Computed values

Mg2BeCd3Se6 [P3m1]
functional: PBEsol
conduction-band effective mass: 0.12 m₀

MnP [Pnma]
functional: LDA
theoretical band gap Eg: 0.00 eV
measured: band gap 0 eV (a metal, no gap)

Sb4MnSe8 [R-3m], +2.4% (0001) biaxial strain
functional: MS0
magnetic moment per atom: 0.31 μB per atom

In4B3P3As4 [R3m], at p = 4.5 GPa
functional: r2SCAN
volume per atom: 19.8 Å³ per atom